Simulation summary

formula  space group  system  experimental value  theory  remark  result
In3AlP2As2  Amm2  N substituting for As, 1 in 8  -  r2SCAN+SOC  doubtful: it includes the strain energy of another functional's geometry  substitution energy 0.98 eV
BiSbSe3  Pmn2_1  2D form, 2 layers  -  HSE06+D3(BJ)  -  ionization energy 5.55 eV
(1 0 0)-oriented Pd2Ta surface  Immm  7.1 Å film  -  r²SCAN  -  surface energy 2.36 J/m2
NaTeAsO5  P-1  -  -  PBEsol  -  energy of formation -1.41 eV/atom
(1 1 0)-oriented ordered Rb0.8K0.2F surface  I4/m  12.4 Å film  -  r²SCAN  -  ionization energy 5.78 eV
(1 0 0)-oriented orthorhombic perovskite VLaO3 surface  -  11.0 Å film  -  r²SCAN  not the ground state  largest spin moment on one atom 1.613 μB
AlPtMo5Ti  Pmm2  neutral Pt vacancy, 32-atom cell  -  r²SCAN  -  mean outward shift of the defect site's first shell of neighbours -0.049 Å; largest shift of a host atom 0.100 Å
TaYN2O  Pnma  -  TaYN2O (alloy, Pnma): band gap = 2.1 eV (diffuse reflectance)  optPBE-vdW  -  calculated band gap 1.16 eV
Cu4Mn3Ge2  -  (10-10) surface slab, about 12 Å thick (on the ordered crystal's own axes)  -  HSE06  -  work function 4.28 eV
(1 0 0)-oriented Al2Ru3B2 surface  Cmmm  6.0 Å film  -  HSE06  -  density of states within about 0.2 eV of the Fermi level 0.207 states/eV per atom
Al2PAs  Pca21  neutral P vacancy, 32-atom cell, from the pure elements  -  PET-OMat-S+D3(BJ) (machine-learned potential)  -  defect formation energy 3.07 eV
(1 0 0)-oriented MnGe4Se5 surface  I4  8.7 Å film  -  HSE06  -  ionization energy 4.49 eV
BaTiO3  Amm2  As substituting for O (next to 2 Ti), 1 in 24  -  MACE-MPA-0 (machine-learned potential)  -  substitution energy 7.94 eV
TiHg  -  (101) film, about 14 Å thick, with Pd for the outermost Hg  -  HSE12  doubtful  net moment 0.69 μB/atom
Se2PtS6  C2/m  -  -  HSE06+D3  -  volume 21.1 Å³/atom
Be2SnGeP4  I-4  -  -  r²SCAN  -  elastic constant C33 147.6 GPa; elastic constant C44 74.29 GPa; Poisson's ratio (Hill average) 0.209; longitudinal speed of sound in a polycrystal 6.724 km/s; transverse speed of sound in a polycrystal 4.077 km/s; elastic Debye temperature 505.2 K